Simulation summary

formula & space group & theory & result & experiment \\
\hline
Hf25Zr6FeC32 & Pm-3m, #221 & PBEsol & magnetization M 0.00 μB per atom & - \\
TiH & F-43m & r²SCAN+rVV10 & density 4.05 g/cm3; energy above the lowest-energy combination of other phases 73 meV atom⁻¹; E_coh per atom 3.99 eV atom⁻¹; N(E_F) 0.76 per eV per atom & - \\
Mn4Ni3Cu9 & P4/mmm & r2SCAN & bulk modulus B_0 149 GPa & - \\
As2Te3 & I2_13, #199 & r2SCAN & V/N 57.2 Å3/atom & As2Te3 (C2/m): volume = 28.45 Å³/atom (diffraction) \\
Fe3ScO6 & C2/c, #15 & r2SCAN & energy of the FM state above the lowest magnetic order (collinear or noncollinear) 330 meV per magnetic atom & - \\
Na2Pb & Cmcm, #63 & r2SCAN & formation enthalpy -0.23 eV atom⁻¹ & - \\
CaCePaO5F & Cm & r2SCAN & formation enthalpy -3.85 eV atom⁻¹ & - \\
MnCu & P4/mmm, #123 & r2SCAN & G-modulus 65 GPa; Young modulus 164 GPa & - \\